Computed values

InGaS2 (space group R3m), sheet, 2 layers by PBE+D3 (remark: doubtful) -> electron affinity 4.82 eV
SnSiGe2 (space group R3m), (11-20) surface, 6.2 Å film, hydrogen-capped by optB88-vdW -> ionization potential 4.59 eV
HfTi2N3 (space group P-3m1), neutral Hf vacancy, 24-atom cell by RPBE -> density of states within about 0.4 eV of the Fermi level 0.355 states/eV per atom
willemite-II Si3N4, neutral Si vacancy, 28-atom cell by PBEsol -> calculated widest gap near the Fermi level 3.302 eV, calculated gap between filled and empty levels 0.000 eV [experiment: undoped Si3N4 (amorphous): band gap 5.0 eV (298 K)]
B2NP (11-20) surface (space group R3m), 5.8 Å film by PBE -> electron affinity 4.21 eV
KAu4Sn2 (space group I4/mcm), La incorporated on the K sublattice, 1 in 4 by r²SCAN -> density of states within about 0.4 eV of the Fermi level 0.341 states/eV per atom
Zr2NbMoN4 (space group Pmm2), Pb incorporated on the Nb sublattice, 1 in 4 by MACE-MPA-0 (machine-learned potential) -> substitution energy 3.88 eV
ScInAlN3 (space group P-3m1), C substituting for N (next to 6 In), 1 in 24 by MACE-MPA-0+D3(BJ) (machine-learned potential) -> substitution energy 2.56 eV
B3 MgO (1 1 0) surface, 8.0 Å film by LDA -> ionization potential 5.75 eV [experiment: MgO (Fm-3m): ionisation energy 9.1 eV (UPS)]
3R-MoSe2 (space group R3m) by GLLB-SC -> hole mass (harmonic mean over directions) 0.915 m_e [experiment: MoSe2 (P63/mmc): hole mass 0.6 m_e (monolayer, 80 K, micro-ARPES)]
InAlN2 (space group P3m1), (11-20) surface, 5.0 Å film by PBE0@PBE -> electron affinity 3.84 eV
InB2N3 (space group R-3c), 2D sheet, 2 layers by PBE+D2 -> calculated smallest direct gap 2.503 eV
Na8Tl2Cl3F5Br2 (space group Pm) by BLYP (remark: doubtful: it includes the strain energy of another functional's geometry) -> energy of mixing from Na4TlCl4Br and Na4TlF4Br in the R-3m structure 27.11 meV/atom
cubic KTaO3 by PBE -> mean electronic relative permittivity 5.482, long-wavelength refractive index (mean over directions) 2.341, birefringence (extraordinary less ordinary index) 0.000 [experiment: electronic permittivity 4.592, refractive index 2.24 (cubic, single crystal, at 623 nm)]
InN (11-20) surface, 5.3 Å film by LDA (remark: doubtful: it includes the strain energy of another functional's geometry) -> surface energy 1.66 J/m2
EuSe (space group Fm-3m) by PBEsol -> magnetic moment 3.47 μB/atom [experiment: saturation moment per atom 3.35 μB (NaCl type, 0 K, ferromagnetic state in applied field)]
Na2CdSnTe4 (1 0 0) surface (space group I-42m), 4.1 Å film by HSE06@PBE -> calculated smallest direct gap 2.220 eV
RuCoNiGe6 (1 1 0) surface (space group Imm2), 6.6 Å film by PBEsol -> mean distance to the nearest neighbour 2.419 Å, distance between the film's outermost nuclei 4.782 Å, shortest distance between two atoms 2.389 Å
TaNbSi4 (space group P2) by PBE -> density of states within about 0.4 eV of the Fermi level 0.300 states/eV per atom
ZrTiCoSi2 (space group I-4m2) by PBEsol -> density of states within about 0.4 eV of the Fermi level 0.864 states/eV per atom, spin polarisation near the Fermi level 19.28 %, largest spin moment on one atom 0.588 μB
rocksalt ScN (space group Fm-3m), Zr incorporated on the Sc sublattice, 1 in 16 by vdW-DF-cx (remark: doubtful: it includes the strain energy of another functional's geometry) -> substitution energy -0.27 eV
La2SO6 (0 0 1) surface (space group C2/c), 7.9 Å film by PBEsol -> surface energy 0.77 J/m2
InSc2N3 (0 1 0) surface (space group Immm), 4.5 Å film by PBEsol -> surface energy 1.08 J/m2
MnFeNi (11-20) surface (space group P3m1), 3.6 Å film by r²SCAN -> magnetic moment 2.49 μB/atom
r-BN (space group R3m), sheet, 1 layer by non-SCC DFTB+LJ (tight binding) -> calculated smallest direct gap 3.936 eV [experiment: BN (hexagonal (layered), P63/mmc): smallest direct gap 6.42 eV (film, 300 K, photocurrent excitation spectroscopy)]
Ge3C (space group P-3m1), As incorporated on the Ge sublattice (next to 4 Ge), 1 in 24 by GFN1-xTB (tight binding) -> density of states within about 0.4 eV of the Fermi level 0.135 states/eV per atom
SnGe2SeTe2 (space group P3m1), (11-20) surface, 6.3 Å film by PBE -> electron affinity 4.20 eV
AuAg, thin film exposing the (11-20) face, about 7 Å thick, with Cu for the outermost Ag by PBEsol -> mean distance to the nearest neighbour 2.625 Å, height between the outermost atoms 5.449 Å, distance from a replaced site to the nearest atom of the rest of the film 2.552 Å
TiN (space group Immm) by PBE -> density of states within about 0.4 eV of the Fermi level 0.411 states/eV per atom
CoNi3Si4 (space group Pm), Fe incorporated on the Co sublattice, under +2% of biaxial strain in the (100) plane (on the ordered crystal's own axes), 1 in 4 by r²SCAN (remark: doubtful: it includes the strain energy of another functional's geometry) -> substitution energy 0.64 eV
alpha-quartz GeO2 (0001) surface (space group P3_121), 9.5 Å film by revTPSS (remark: doubtful: it includes the strain energy of another functional's geometry) -> surface energy 0.64 J/m2
Sc2AlInN4 (space group Cmmm) by PBE -> mean distance from Al to its 6 nearest neighbours 2.132 Å